Crystal & Symmetry & System & Theory & Remark & Result & observed \\
\hline
ZrSrGeO$_5$ & C2/c & neutral oxygen-site vacancy (site 1 of 3), 32 atoms per supercell & r2SCAN+D3(BJ) & - & calculated largest energy gap near the Fermi level 3.890 eV; calculated E$_{LUMO}$ − E$_{HOMO}$ 0.539 eV & - \\
Pb$_3$Hf$_2$TiO$_9$ (lead hafnium titanium oxide) & P3m1 & hafnium-site vanadium (site 1 of 2), substituted fraction x = 1/4 & HSE06 & - & calculated largest energy gap near the Fermi level 3.091 eV; calculated E$_{LUMO}$ − E$_{HOMO}$ 3.091 eV; total magnetic moment per cell 1 Bohr magnetons; largest single-site spin moment (m$_{max}$) 0.992 Bohr magnetons & - \\
Be$_2$FrBO$_3$F$_2$ & R32 & neutral oxygen-site vacancy, 36 atoms per supercell & BEEF-vdW & - & calculated largest energy gap near the Fermi level 3.761 eV; calculated E$_{LUMO}$ − E$_{HOMO}$ 3.761 eV & - \\
SrCuSF & P4/nmm & Se substituting for F, 1 in 8 & r2SCAN+D3(BJ)-ATM & - & calculated largest energy gap near the Fermi level 2.002 eV; calculated E$_{LUMO}$ − E$_{HOMO}$ 0.000 eV & undoped SrCuSF (P4/nmm): band gap 3.1 eV \\
Zn6S2SeTe3 & Cm & - & r2SCAN & - & calculated largest energy gap near the Fermi level 1.167 eV; calculated E$_{LUMO}$ − E$_{HOMO}$ 1.167 eV & - \\
SrBi$_2$O$_4$ (strontium bismuth oxide) & C2/m & strontium-site lutetium, substituted fraction x = 1/4 & vdW-DF2 & - & calculated largest energy gap near the Fermi level 2.287 eV; calculated E$_{LUMO}$ − E$_{HOMO}$ 0.000 eV & - \\
ilmenite-type TiMgO$_3$ & - & - & OFR2 & - & calculated largest energy gap near the Fermi level 3.781 eV; calculated E$_{LUMO}$ − E$_{HOMO}$ 3.781 eV & band gap 3.7 eV (geikielite) \\
SnGe2Si4 & Imm2 & - & HSEsol & - & calculated largest energy gap near the Fermi level 0.529 eV; calculated E$_{LUMO}$ − E$_{HOMO}$ 0.529 eV & - \\
rutile TiO$_2$ & - & oxygen-site bromine, 6.25% Br doping & HISS & - & calculated largest energy gap near the Fermi level 2.562 eV; calculated E$_{LUMO}$ − E$_{HOMO}$ 1.223 eV; total magnetic moment per cell 1 Bohr magnetons; largest single-site spin moment (m$_{max}$) 0.670 Bohr magnetons & undoped TiO2 (rutile, P42/mnm): band gap 3.0 eV (bulk) \\
RbCuCl$_3$ (rubidium copper chloride) & I4/mmm & neutral rubidium-site vacancy, 40 atoms per supercell & HSE12s & doubtful: the cells may be in different spin or electronic states, so their differences needn't come from the stated change & calculated largest energy gap near the Fermi level 1.895 eV & - \\
W$_2$S$_3$Se & Imm2 & sulfur-site bromine (site 3 of 3), substituted fraction x = 1/12 & HSE06+D3(BJ) & - & calculated largest energy gap near the Fermi level 0.795 eV; calculated E$_{LUMO}$ − E$_{HOMO}$ 0.000 eV & - \\
Ga$_2$Te$_5$ (gallium telluride) & I4/m & gallium-site iridium, substituted fraction x = 1/8 & HSE06 & - & calculated largest energy gap near the Fermi level 1.107 eV; calculated E$_{LUMO}$ − E$_{HOMO}$ 1.107 eV & Ga2Te5 (I4/m): smallest direct gap 1.36 eV (film, optical absorption corrected for scattering) \\
ZnTl$_2$SiTe$_4$ & I$\bar{4}$2m & neutral thallium-site vacancy, 32 atoms per supercell & PBEsol & - & calculated largest energy gap near the Fermi level 0.639 eV; calculated E$_{LUMO}$ − E$_{HOMO}$ 0.000 eV & - \\
Ge$_6$SnSe$_8$ & - & neutral tin-on-selenium antisite (next to 2 Ge and 1 Sn) in a sheet, 30 atoms per supercell & HSE06 & - & calculated largest energy gap near the Fermi level 0.758 eV; calculated E$_{LUMO}$ − E$_{HOMO}$ 0.758 eV & - \\
Hg$_2$Cd$_4$S$_3$Se$_3$ & Pmm2 & - & HSE06 & - & calculated largest energy gap near the Fermi level 1.135 eV; calculated E$_{LUMO}$ − E$_{HOMO}$ 1.135 eV & - \\
CuAu-ordered CuInS2 & P-4m2 & Hg substituting for In, 1 in 8 & HSE06 & - & calculated largest energy gap near the Fermi level 1.119 eV; calculated E$_{LUMO}$ − E$_{HOMO}$ 0.000 eV & undoped CuInS2 (I-42d): band gap 1.55 eV (bulk) \\